DFT results

HfTi3N4 (space group C2/m), +1.2% biaxial strain in the (100) plane by DFT (PBE) -> V/N 10.3 Å^3/atom
monoclinic Sn5MgO6 (space group Cm, No. 8), under 9 GPa pressure by PBE+D3(BJ) -> V/N 14.7 Å^3/atom
hexagonal lutetium monotelluride (space group P63/mmc, No. 194) by PW91 -> V/N 27.6 Å^3/atom; vs measured: LuTe (Fm-3m): volume = 26.48 Å³/atom (diffraction)
monoclinic SnSiO4 (space group P2, No. 3) by rigid-ion Morse (force field) -> V/N 14.8 Å^3/atom
monoclinic GaAl3N4 (space group C2/m, No. 12), under 6 GPa pressure by SevenNet-l3i5 (machine-learned potential) -> V/N 8.5 Å^3/atom
cubic trinickel aluminide (space group Fm-3m, No. 225), under 3 GPa pressure by WC -> V/N 10.9 Å^3/atom
rhombohedral MoSiC2 (space group R3m, No. 160) by MACE-MPA-0 (machine-learned potential) -> V/N 11.7 Å^3/atom
rhombohedral MgBaC2O6 (space group R-3c, No. 167), under 12 GPa pressure by DFT (PBE) -> V/N 11.0 Å^3/atom; vs measured: MgBaC2O6 (R32) at ambient pressure: volume = 12.21 Å³/atom (diffraction)